First-principles data

formula & space group & case & measured & theory & remark & result \\
\hline
tetragonal DyIrSi3 & I4mm, tetragonal & under uniaxial strain of +2% in the [100] direction, other dimensions fixed & - & HSE06 hybrid DFT & - & calculated band gap 0.00 eV \\
trigonal PtSeTe & P-3m1, trigonal & uniaxial [1-100] strain of -0.75% & - & r2SCAN+D3(BJ) & without LO-TO splitting & top optical phonon 210 cm⁻¹ \\
hexagonal CsCdP & P63/mmc, hexagonal & - & - & PET-OMAD-S (machine-learned potential) & - & elastic constant C44 12.67 GPa; Poisson's ratio (Hill average) 0.253; longitudinal speed of sound in a polycrystal 3.121 km/s; transverse speed of sound in a polycrystal 1.794 km/s; elastic Debye temperature 187.2 K \\
tetragonal Ti5WIn2 & I4/mmm, tetragonal & - & - & HSE06 hybrid DFT & without LO-TO splitting & top optical phonon 268 cm⁻¹ \\
AlBN2 & P-4m2 & +2% biaxial strain in the (001) plane & - & PET-OMAD-S (machine-learned potential) & - & volume 8.2 Å³ per atom \\
tetragonal NaBaAgSnS4 & I-4, tetragonal & P = 1 GPa & - & PET-OMat-S (machine-learned potential) & - & volume 25.8 Å³ per atom \\
orthorhombic AlB2N3 & Imm2, orthorhombic & uniaxial [010] strain of -1% & - & HSE06 hybrid DFT & - & calculated smallest direct gap 4.870 eV \\
Sn3Ge4C & P3m1 & +1% uniaxial strain along [0001] & - & revTPSS & - & calculated band gap 0.00 eV \\
tetragonal K2LiIrCl6 & I4/m, tetragonal & - & - & DFT (PBEsol) & - & volume 22.7 Å³ per atom \\
monoclinic Te4Sb3AsI4 & Cm, monoclinic & - & - & rVV10 & - & bulk modulus 22 GPa \\
tetrataenite (NiFe) & - & under uniaxial strain of +3% in the [100] direction, other dimensions fixed & unstrained Fe0.5Ni0.5 (alloy, Fm-3m): saturation moment per atom 1.65 μB (magnetisation) & DFT-LDA & - & net moment 1.49 μB per atom \\
Ca5S4Se & C2/m & - & - & HSE06 hybrid DFT & - & calculated band gap 3.23 eV \\
triclinic NaAlP2Se4S2 & P1, triclinic & - & - & r2SCAN+D3(BJ) & - & energy of formation -0.67 eV per atom \\
GdPd2In & Fm-3m & - & - & DFT (PBEsol) & - & density of states within about 0.2 eV of the Fermi level 0.557 states/eV per atom; mean Fermi velocity 6.273 10⁵ m/s; spin polarisation near the Fermi level -1.18 %; largest spin moment on one atom 6.997 μB \\
tetragonal MgZrGa2 & P4/mmm, tetragonal & - & - & SOGGA & - & elastic Debye temperature 423.1 K \\
cubic Mg2Si & - & - & volume 21.22 Å³/atom (diffraction) & DFT (PBEsol) & - & volume 21.1 Å³ per atom \\
ε-InSe & - & under biaxial strain of -1.2% in the (0001) plane & unstrained InSe (P-6m2): a = 4.005, c = 16.64 Å (X-ray diffraction); unstrained InSe (rhombohedral, R3m): density 5.53 g/cm³ & r2SCAN+D3(BJ) & - & lattice constant a 3.975 Å; lattice constant c 17.02 Å; density 5.526 g/cm³; mean distance to the nearest neighbour 2.633 Å; shortest distance from In to its first shell of neighbours 2.633 Å; longest distance from In to its first shell of neighbours 2.784 Å \\
rhombohedral YAgOTe & R-3m, rhombohedral & - & - & MACE-MPA-0 (machine-learned potential) & - & lowest optical phonon at the zone centre (negative if imaginary) 63.72 cm⁻¹ \\
hexagonal YAu2Ga3 & P6/mmm, hexagonal & - & - & r2SCAN meta-GGA & - & density 10.22 g/cm³; mean distance to the nearest neighbour 2.771 Å; lattice constant a 5.442 Å; lattice constant c 4.384 Å; mean distance from the Au site to its 6 nearest neighbours 2.697 Å \\
cubic VWNbRu & F-43m, cubic & - & - & r2SCAN meta-GGA & - & density of states within about 0.2 eV of the Fermi level 0.586 states/eV per atom; shear modulus (Hill average) 116.9 GPa; Young's modulus (Hill average) 304.2 GPa; elastic constant C11 464.2 GPa; elastic constant C12 150.7 GPa; elastic constant C44 95.88 GPa \\
orthorhombic InAl4SbAs4 & Imm2, orthorhombic & under biaxial strain of +1.5% in the (001) plane & - & DFT (PBEsol) & - & lowest optical phonon at the zone centre (negative if imaginary) 51.02 cm⁻¹ \\
Zn2CdC3N6 & C2/m & - & - & r2SCAN meta-GGA & - & density 4.406 g/cm³; mean distance to the nearest neighbour 1.480 Å; lattice constant a 5.786 Å; lattice constant b 10.02 Å; lattice constant c 5.099 Å; β of the conventional cell 112.2 ° \\
cubic IrAsTe & P213, cubic & - & - & DFT-LDA & - & energy of formation -0.37 eV per atom \\
NbAu6Ga & P4/mmm & - & - & DFT-LDA & - & density of states within about 0.2 eV of the Fermi level 0.758 states/eV per atom \\